Computed values

thallium(I) orthoborate in P6_3/m, No. 176 by HSE06 -> calculated energy gap 2.12 eV
Li2Cu2TiS4 in I-42m, No. 121 by evGW0@r2SCAN -> calculated energy gap 3.15 eV
InGa6As5Sb2 in Imm2, No. 44 by HSEsol -> calculated energy gap 0.58 eV
rutile SnO2 in P42/mnm, -1% biaxial strain in the (100) plane by HSE06 -> calculated energy gap 2.92 eV; vs measured: unstrained SnO2 (rutile, P42/mnm): band gap = 3.8 eV (powder, UV-vis-NIR diffuse reflectance)
Al4PAs2Sb in R3m, No. 160 by LDA -> calculated energy gap 0.43 eV
Mg2Zn2Se3S in C2, No. 5 by LDA -> calculated energy gap 1.90 eV
TiPdIn in P6_3/mmc, No. 194 by optB88-vdW -> calculated energy gap 0.00 eV
silicon ditelluride in I-42d, No. 122 by r2SCANh -> calculated energy gap 1.83 eV